Computed values

VSiC2 [Pm], on the lattice of HfSiC2 by DFT-PBE => calculated band gap 0.0 eV
Sn2GeSi7 [Imm2] by TPSS => calculated band gap 0.0 eV
NbCoAl2 [I-4m2] by revPBE => calculated band gap 0.0 eV
HfZr2GeO8 [Amm2] by PBE0@PBE => calculated band gap 5.0 eV
Ti2N2O [Cmc21], +3.6% shear strain between [100] and [001] by DFT (LDA) => calculated band gap 2.0 eV
Sr2ZnMoO6 [Fm-3m] by LDA (VWN) => calculated band gap 2.1 eV; vs experimental value: Sr2ZnMoO6 (I4/m): band gap 2.7 eV (powder, diffuse reflectance)
lithium orthogermanate (Li4GeO4) [Cmcm] by hybrid DFT (HSE06) => calculated band gap 6.1 eV
ReMoS3Se [Pm], +3% biaxial strain in the (001) plane by DFT (LDA) => calculated band gap 0.0 eV
GeSi5N8 [R-3m], at 1.5 GPa by PBE+D3(BJ) => calculated band gap 2.4 eV
indium monophosphide (InP), +2% biaxial strain in the (001) plane, other dimensions held by GW (G0W0 from PBE) => calculated band gap 0.6 eV; vs experimental value: unstrained InP (sphalerite, F-43m): band gap 1.35 eV (at Γ)
quartz (silicon(IV) oxide) [P3221], -1.6% biaxial strain in the (0001) plane by PW91 => calculated band gap 6.3 eV; vs experimental value: unstrained SiO2 (α-quartz, P3121): band gap 8.9 eV
Al2ScYN4 [P2/m] by DFT (r2SCAN) => calculated band gap 1.0 eV
NbPb2CGe2 [P3m1] by DFT (r2SCAN) => calculated band gap 0.0 eV
NiWO4 [P2/c], +0.75% uniaxial strain along [001] by PBEsol+U => calculated band gap 2.4 eV; vs experimental value: unstrained NiWO4 (wolframite, P2/c): band gap 2.97 eV
Au5Cu3Sn8 [C2/m] by DFT-PBE => calculated band gap 0.0 eV
palladous oxide (PdO) [Fm-3m] by hybrid DFT (HSE06) => calculated band gap 0.0 eV; vs experimental value: PdO (P42/mmc): band gap 1.0 eV